Computed values

Se (space group Pbca) was studied in rev-vdW-DF2, where its volume per atom equals 26.9 Å3/atom. Measurements on Se (P21/c) find a volume of 29.81 Å³/atom (299 K, diffraction).

TlAs$_4$O$_6$Br (space group P6/mmm, No. 191) was studied in rev-vdW-DF2, where its volume per atom equals 18.5 Å3/atom.

Within r2SCAN, Ba$_2$BiNbO$_6$ (space group R$\bar{3}$, No. 148) is found to have a volume per atom of 15.8 Å3/atom.

Within r2SCAN, m-Ni$_4$B$_3$ is found to have a volume per atom of 8.3 Å3/atom. In the lab, it shows a volume of 8.52 Å³/atom (diffraction).

RbLiWO$_4$ (space group P6$_3$, No. 173) was studied in r2SCAN, where its volume per atom equals 18.2 Å3/atom.

Within r2SCAN, NaCaAs (space group F$\bar{4}$3m, No. 216) is found to have a volume per atom of 27.6 Å3/atom.

Ba(OH)F (space group Imm2, No. 44) was studied in r2SCAN+rVV10, where its volume per atom equals 15.9 Å3/atom.

Within r2SCAN, HfCu$_2$P$_2$ (space group P$\bar{3}$m1, No. 164) is found to have a volume per atom of 15.2 Å3/atom.

Within r2SCAN, ZrSe$_2$ (space group Fd$\bar{3}$m, No. 227) (treated as non-magnetic) is found to have a volume per atom of 26.7 Å3/atom.

BaAlSiH (space group P3m1, No. 156) was studied in r2SCAN+rVV10, where its volume per atom equals 21.0 Å3/atom.

Li$_2$Al$_3$Si (space group P$\bar{4}$m2, No. 115) was studied in r2SCAN, where its volume per atom equals 18.5 Å3/atom.

GeAs (space group I4mm) was studied in r2SCAN+rVV10, where its volume per atom equals 20.1 Å3/atom.

Within r2SCAN, Sc$_2$N (space group P$\bar{3}$m1, No. 164) is found to have a volume per atom of 16.1 Å3/atom.

Na$_2$TlTaSe$_4$ (space group I$\bar{4}$2m, No. 121) was studied in r2SCAN+rVV10, where its volume per atom equals 27.1 Å3/atom.

NaCaSbTe3 (space group R3c) was studied in r2SCAN, where its volume per atom equals 32.9 Å3/atom.

Cs$_2$GaSbCl$_6$ (space group Fm$\bar{3}$m, No. 225) was studied in r2SCAN+rVV10, where its volume per atom equals 31.6 Å3/atom.

Within r2SCAN+rVV10, YPS (space group P2$_1$/m, No. 11) is found to have a volume per atom of 19.5 Å3/atom.

Within HSE06, BaTiTeO6 (space group P312) is found to have a volume per atom of 15.1 Å3/atom.

wurtzite ZnTe was studied in LDA, where its volume per atom equals 26.9 Å3/atom. Experimentally, it has a volume of 27.59 Å³/atom (diffraction).

Within r2SCAN+rVV10, Li$_2$BaP$_2$ (space group I4/mmm, No. 139) is found to have a volume per atom of 19.7 Å3/atom.

Cs$_2$LiAlP$_2$ (space group Ibam, No. 72) was studied in r2SCAN+rVV10, where its volume per atom equals 26.6 Å3/atom.

Within r2SCAN, MnAgAs (space group P4/nmm, No. 129) is found to have a volume per atom of 19.2 Å3/atom.

BiCuS$_2$ (space group Cmc2$_1$, No. 36) was studied in r2SCAN, where its volume per atom equals 22.3 Å3/atom. In experiments on BiCuS2 (Pnma), the volume is 21.85 Å³/atom (diffraction).

NbO$_2$F (space group Pma2, No. 28) was studied in r2SCAN+rVV10, where its volume per atom equals 14.9 Å3/atom.

Within r2SCAN+rVV10, Tl$_3$PTeSe$_2$ (space group Cm, No. 8) is found to have a volume per atom of 29.2 Å3/atom.

Within HSE06, NiAs-type BaO (space group P6$_3$/mmc, No. 194) is found to have a volume per atom of 20.4 Å3/atom.

Within r2SCAN+rVV10, NdRu2Ir2B4 (space group P42) is found to have a volume per atom of 12.6 Å3/atom.

HfTi$_2$Ta$_2$Sb (space group P4/mmm, No. 123) was studied in r2SCAN, where its volume per atom equals 18.7 Å3/atom.

AcPd$_5$P$_3$ (space group Cmcm, No. 63) was studied in r2SCAN, where its volume per atom equals 17.2 Å3/atom.

LiCl (space group P6$_3$/mmc, No. 194) was studied in r2SCAN, where its volume per atom equals 16.7 Å3/atom. Experiment gives LiCl (Fm-3m) a volume of 17.00 Å³/atom (diffraction).

NaNbTe2 (space group R3m) was studied in r2SCAN, where its volume per atom equals 25.5 Å3/atom.

Fe$_3$Rh$_2$Ge (space group P$\bar{3}$m1, No. 164) was studied in r2SCAN+rVV10, where its volume per atom equals 12.9 Å3/atom.